First-principles data

- AgCu$_{2}$Sn$_{2}$ (space group P-6m2, #187): PET-OMat-S (machine-learned potential) volume 20.2 Å³/atom
- Al$_{5}$As$_{2}$Sb$_{3}$ (space group I-4m2, #119), biaxially strained by -2% in the (001) plane: PBEsol+D3 theoretical smallest direct gap 0.770 eV
- Al$_{3}$InSe$_{4}$ (space group Pm-3m, #221): PBEsol volume 21.1 Å³/atom
- TaTiN$_{2}$ (space group P321, #150): r2SCAN density 9.767 g/cm³, mean distance to the nearest neighbour 2.049 Å, lattice constant a 5.137 Å, lattice constant c 5.732 Å, mean distance from the Ti site to its first shell of neighbours 2.110 Å
- B5N2P2As (space group I-4m2), -3% uniaxial strain along [001], other dimensions held: r2SCAN50 theoretical band gap 3.35 eV
- WOCl$_{4}$ (space group I4, #79), biaxially strained by +0.5% in the (001) plane: r2SCAN+rVV10 lowest optical phonon at the zone centre (negative if imaginary) 82.60 cm⁻¹
- Mn$_{2}$Fe$_{2}$Ni (space group I4mm, #107): MEAM (force field) (remark: without LO-TO splitting) top optical phonon 252 cm-1
- Ta$_{2}$Ge$_{3}$ (space group I4/mmm, #139): optPBE-vdW volume 16.9 Å³/atom
- Pd$_{2}$Ga$_{2}$Ge (space group P-3m1, #164): PBEsol elastic constant C33 215.1 GPa, elastic constant C44 34.38 GPa, Drude plasma energy (mean over directions) 5.416 eV, Drude plasma energy (in the basal plane) 5.992 eV, Drude plasma energy (along c) 4.025 eV, resistivity times mean free path, ρλ (mean over directions) 14.22 10⁻¹⁶ Ω m²
- AgGaTe$_{2}$ (space group I-42d, #122), biaxially strained by -3% in the (110) plane: GLLB-SC theoretical smallest direct gap 1.042 eV; vs measured: unstrained AgGaTe2 (chalcopyrite, I-42d): band gap = 1.32 eV (298 K, direct)
- Ag$_{2}$LiGaF$_{6}$ (space group Fm-3m, #225): PBEsol volume 11.6 Å³/atom
- YNbO4 (space group P2/c): CAM-B3LYP theoretical band gap 8.19 eV; vs measured: YNbO4 (C2/c): band gap = 4.1 eV (powder, absorption edge and luminescence excitation)